Computed values

[optB88-vdW] Ti2WIn (space group P4/mmm): formation energy from the elements = -0.18 eV per atom
[PBEsol] orthorhombic SnCaSrO₄ (space group Pmc2₁, #26): formation energy from the elements = -2.51 eV per atom
[HSE06] rhombohedral Cd₃Sn₂S₂Te₃ (space group R3̄m, #166) (remark: doubtful: it includes the strain energy of another functional's geometry): formation energy from the elements = -0.36 eV per atom
[r2SCAN] Ba2RuRhGe2 (space group P-4m2) (remark: doubtful: it relaxed to a cell whose proportions differ from the given one's by over 8%): formation energy from the elements = -0.64 eV per atom
[PBEsol] orthorhombic Pb₃Mn₄Ba₂Ge (space group Amm2, #38) (remark: not the ground state): formation energy from the elements = 0.04 eV per atom
[PBEsol] orthorhombic In₃B₂As₅ (space group Imm2, #44): formation energy from the elements = 0.07 eV per atom
[PBEsol] orthorhombic GaLiSSe (space group I2₁2₁2₁, #24): formation energy from the elements = -0.97 eV per atom
[PET-OMat-S (machine-learned potential)] tetragonal Au₂PtLa (space group I4/mmm, #139): formation energy from the elements = -0.70 eV per atom
[r2SCAN] Al6As5N (space group P31m): formation energy from the elements = -0.69 eV per atom
[rMS-RPBEl] ZnLi3 (space group Pm-3m): formation energy from the elements = -0.06 eV per atom
[r2SCAN+rVV10] tetragonal GaNi₂Cd (space group P4/mmm, #123): formation energy from the elements = -0.21 eV per atom
[WC] tetragonal Rh₃ScY₂ (space group P4/mmm, #123) (remark: doubtful: it includes the strain energy of another functional's geometry): formation energy from the elements = -0.87 eV per atom
[LDA] orthorhombic SnInCu (space group Ima2, #46) (remark: doubtful: it includes the strain energy of another functional's geometry): formation energy from the elements = 0.00 eV per atom
[HSE06] orthorhombic AlGa₂N₂P (space group Imm2, #44): formation energy from the elements = -0.58 eV per atom
[LDA] tetragonal CuRbCs₄O₂Te (space group P4/mmm, #123) (remark: doubtful: it includes the strain energy of another functional's geometry): formation energy from the elements = -1.19 eV per atom
[MACE-MPA-0 (machine-learned potential)] cubic RhV (space group Pm3̄m, #221): formation energy from the elements = -0.18 eV per atom
[LDA] rhombohedral MgBaF₂ (space group R3̄m, #166): formation energy from the elements = -2.81 eV per atom
[LDA] Fe2Ni2In (space group R-3m) (remark: doubtful: it includes the strain energy of another functional's geometry): formation energy from the elements = 0.09 eV per atom
[HSE06] hexagonal ordered Nb₂In₀.₅Ga₀.₅C (space group P6̄m2, #187) (remark: doubtful: it includes the strain energy of another functional's geometry): formation energy from the elements = -0.63 eV per atom
[r2SCAN] orthorhombic ordered LaTa₀.₅Nb₁.₅Co₂ (space group C222, #21): formation energy from the elements = 0.04 eV per atom
[r2SCAN] monoclinic MgCa₂Te₃ (space group Cc, #9): formation energy from the elements = -1.43 eV per atom
[RPA@r2SCAN] tetragonal CsHSe (space group I4mm, #107): formation energy from the elements = -0.82 eV per atom [lab value: CsHSe (Pm-3m): formation enthalpy -36.7 kcal/mol, or -0.53 eV/atom (298 K)]
[TM] cubic PbAuCs₂F₆ (space group Fm3̄m, #225): formation energy from the elements = -2.14 eV per atom
[r2SCAN] rhombohedral ordered InP₀.₄As₀.₆ (space group R3m, #160): formation energy from the elements = -0.38 eV per atom
[PBEsol] Cu3AsSe4 (space group I-42m): formation energy from the elements = -0.13 eV per atom [lab value: formation enthalpy -146.3 kJ/mol (powder, 298 K, EMF)]
[HSE06] Nb2Ru6B (space group Fm-3m): formation energy from the elements = -0.44 eV per atom
[AM05] cubic InCuNiRh (space group F4̄3m, #216): formation energy from the elements = -0.13 eV per atom
[r2SCAN] tetragonal ordered Mg₀.₇₅Zn₀.₂₅ZrBi (space group I4mm, #107): formation energy from the elements = -0.41 eV per atom
[PBEsol] BaSc2La (space group P4/mmm): formation energy from the elements = 0.23 eV per atom
[PET-OMat-S (machine-learned potential)] Y2Mn2IrRuGe4 (space group C222): formation energy from the elements = -0.62 eV per atom
[HSE06] cubic NbHf₃CN₃ (space group Pm3̄m, #221): formation energy from the elements = -1.44 eV per atom
[r2SCAN] Zn7Sn3 (space group C2/m) (remark: doubtful: it relaxed to a cell whose proportions differ from the given one's by over 8%): formation energy from the elements = 0.16 eV per atom